Computed values

## Na1 O8 P3 (C2/m, no. 12), -3% [001] uniaxial strain
QSGW results
calculated VBM–CBM gap: 9.5 eV

## Mo1 Ni5 (P-62m, no. 189), at p = 10 GPa
OFR2 results
calculated VBM–CBM gap: 0.0 eV

## Nb1 Ti5 (Amm2, no. 38), -3% [001] uniaxial strain
PBEsol results
calculated VBM–CBM gap: 0.0 eV

## Ag2 Se1 (Cmcm, no. 63), at the lattice parameters of Ag2S
OFR2 results
calculated VBM–CBM gap: 0.8 eV
measured: unstrained Ag2 Se1 (P212121): band gap = 0.2 eV (polycrystal)

## ordered Cs1.5K0.5PdH2 (Amm2, no. 38), at the lattice parameters of Cs3RbPd2H4
HSE12 results
calculated VBM–CBM gap: 1.9 eV

## wurtzite InP
HSE06 results
calculated VBM–CBM gap: 1.3 eV
measured: InP (P63mc): band gap = 1.42 eV (nanostructure, 300 K, photoluminescence)

## F4 H1 Na5 (C2/m, no. 12), biaxially strained by -0.5% in the (010) plane
r²SCAN results
calculated VBM–CBM gap: 5.1 eV

## Al1 F6 Tl1 (R-3, no. 148)
TASK results
calculated VBM–CBM gap: 4.8 eV

## La2 S1 Se2 (C2/m, no. 12)
HSE06 results
calculated VBM–CBM gap: 2.7 eV

## ordered Ga0.4Al0.6P (Cm, no. 8), +0.75% [100] uniaxial strain
WC results
calculated VBM–CBM gap: 1.4 eV

## C6 Nb2 Si3 W1 (P3m1, no. 156), -2% [1-100] uniaxial strain
PBEsol results
calculated VBM–CBM gap: 0.0 eV

## Ag4 Cu2 O1 S1 Sn2 Te6 (Cm, no. 8)
HSE06 results
calculated VBM–CBM gap: 0.0 eV

## Al1 In1 S3 (R3c, no. 161), biaxially strained by +2% in the (0001) plane
HSE06@PBE results
calculated VBM–CBM gap: 2.4 eV

## Au1 K3 Na2 O2 Te1 (P-4m2, no. 115), biaxially strained by -2% in the (001) plane
RS-DDH+SOC results
calculated VBM–CBM gap: 3.4 eV

## Ag1 Ir2 Rh3 (P3m1, no. 156), +1.5% [0001] uniaxial strain
r²SCAN results
calculated VBM–CBM gap: 0.0 eV

## MoMnAs (F-43m)
r²SCAN+rVV10 results
calculated VBM–CBM gap: 0.0 eV